Computed values

Ba3Ti2SnO9 (P4/mmm), +0.8% biaxial strain in the (100) plane by DFT-PBE => electron effective mass 0.67 m₀
BaPbZr₂O₆ (No. 38), biaxial ε_∥ = -1.2%, (001) plane by DFT-PBEsol => maximum first-shell bond length around oxygen 2.239 Å, perpendicular strain ε_⊥ along the (001) normal 1.162 %
Ge₂Sc₂O₅ (No. 164) by rev-vdW-DF2 => formation energy from the elements -2.34 eV per atom
WVO₄ (No. 65) by AM05 (remark: doubtful: it includes the strain energy of another functional's geometry) => formation energy from the elements -2.10 eV per atom
Fe3Nb4O12F2 (R-3m) by PBE+U => magnetization M 0.57 Bohr magnetons per atom
CoFe2O4 (Fd-3m), at 20 GPa by DFT-PBEsol => lattice parameter a 7.859 Å, mass per unit volume 6.420 g/cc, mean nearest-neighbor separation 1.850 Å, minimum first-shell coordination distance d_min of O 1.834 Å, maximum first-shell bond length around oxygen 1.892 Å, relative volume change -6.812 %; vs experimental value: CoFe2O4 (spinel, Fd-3m) at ambient pressure: density = 5.287 g/cm³ (ceramic, theoretical density from X-rays, XRD); CoFe2O4 (spinel, Fd-3m) at ambient pressure: a = 8.367 Å
wurtzite BP (P63mc) by DFT-PBEsol => ε(0) 9.4; vs experimental value: BP (cubic, F-43m): static permittivity = 11 (298 K)
TiVCN (No. 160) by revTPSS => mean atomic volume 9.3 Å³ per atom
HfZr₃C₄ (No. 221), uniaxially strained by +2% along [111] by AM05 => mean atomic volume 12.7 Å³ per atom
PtCu2NiSi4 (Pm), on the lattice of PtPd2NiSi4 by DFT-PBE => DOS within ~0.2 eV of E_F 0.342 states/eV per atom
YAg₃B (No. 221) by DFT-PBEsol => VRH Poisson's ratio 0.365, longitudinal acoustic velocity (polycrystalline average) 4.417 km s⁻¹, polycrystalline transverse sound velocity 2.037 km s⁻¹, Debye temperature derived from elastic moduli 264.3 K
cadmium germanium nitride (No. 156) by DFT (LDA) => formation energy from the elements 0.08 eV per atom
HfZrTi₂N₄ (No. 47), ε_biax = +1.6% in the (010) plane, all other strains zero by DFT-PBEsol => DOS within ~0.2 eV of E_F 0.409 states/eV per atom, E_strained − E_unstrained 11.93 meV/atom, average of the two in-plane principal stresses (tension taken as positive) 10.40 GPa
CaAl₂ZrO₆ (No. 155) by DFT-PBE => electron effective mass 1.81 m₀
niobium disulfide (No. 194) by PBE+D3(BJ) => DOS within ~0.2 eV of E_F 0.848 states/eV per atom, direction-averaged Drude plasma frequency 3.371 eV, unscreened plasma energy in the basal plane 3.671 eV, c-axis unscreened plasma energy 2.671 eV, mean ρ_0 × λ over crystal directions 13.58 10⁻¹⁶ Ω m², ρλ perpendicular to the c-axis 10.82 10⁻¹⁶ Ω m²
Sr₂RuNbO₆ (No. 127) by MACE-MPA-0 (machine-learned potential) => B_0 143 GPa
beta-silicon nitride (No. 176), starting from the P63/m structure by DFT-r2SCAN (remark: doubtful: it includes the strain energy of another functional's geometry) => energy per atom referenced to the I4̄3d structure -97.35 meV/atom
InSe, sheet, +0.75% biaxial strain in its plane by PBE+D3(BJ)+SOC => electron effective mass 0.18 m₀
Ge₂Ga₂S₅ (No. 164) by rev-vdW-DF2 => mass per unit volume 4.252 g/cc, mean nearest-neighbor separation 2.524 Å, lattice parameter a 3.659 Å, lattice constant c 14.99 Å, mean first-shell distance at the S site 2.598 Å
Ga₂AlN₃ (No. 71), uniaxially strained by -0.5% along [001] by DFT-r2SCAN => mean atomic volume 9.0 Å³ per atom
cesium hexafluorotitanate (No. 164), in the Tl₂TiF₆ lattice by DFT-PBE => elastic stiffness coefficient c33 44.77 GPa, elastic stiffness coefficient c44 17.46 GPa, VRH Poisson's ratio 0.326, longitudinal acoustic velocity (polycrystalline average) 3.617 km s⁻¹, polycrystalline transverse sound velocity 1.839 km s⁻¹, Debye temperature derived from elastic moduli 236.4 K
MgAu₂SiS₄ (No. 31) by DFT-PBE => B_0 12 GPa
YAg₂P₂ (No. 139) by DFT-PBEsol => mass per unit volume 6.817 g/cc, mean nearest-neighbor separation 2.591 Å, lattice parameter a 3.895 Å, lattice constant c 11.77 Å, mean Ag-site bond distance (CN = 4) 2.631 Å
Ta₃Si₅ (No. 47) by DFT-PBE => formation energy from the elements -0.23 eV per atom
CaMoO₃ (No. 63) by DFT-PBEsol => DOS within ~0.2 eV of E_F 0.444 states/eV per atom
KCuZrS3 (Cmcm), -1% biaxial strain in the (100) plane by DFT-PBE (remark: doubtful) => harmonic mean of the directional hole effective masses 0.554 m₀
Ga₃N₂As (No. 156), in the Ga₃N₂P lattice by TPSS (remark: doubtful) => DOS within ~0.4 eV of E_F 0.115 states/eV per atom
PtTe (No. 166), biaxial ε_∥ = +2%, (0001) plane by DFT (LDA) => DOS within ~0.2 eV of E_F 0.504 states/eV per atom, average v_F 7.707 10⁵ m/s, E_strained − E_unstrained 8.720 meV/atom, average of the two in-plane principal stresses (tension taken as positive) 3.145 GPa
SnZrGe₂O₈ (No. 25) by PBE+D3(BJ) => computed smallest direct gap 0.882 eV
tetragonal Mn₃Ga by revTPSS => DOS within ~0.2 eV of E_F 0.745 states/eV per atom, average v_F 3.105 10⁵ m/s, near-E_F spin polarization -51.49 %, maximum spin magnetic moment on a single atom 2.796 Bohr magnetons; vs experimental value: ordered moment = 3 μB (powder, for Mn, neutron diffraction)
LaYAl₂O₆ (No. 123) by DFT-HSE06 => computed smallest direct gap 5.077 eV
Ba₂YCu₃O₈ (No. 123) by PET-OMat-S (machine-learned potential) => mean atomic volume 12.8 Å³ per atom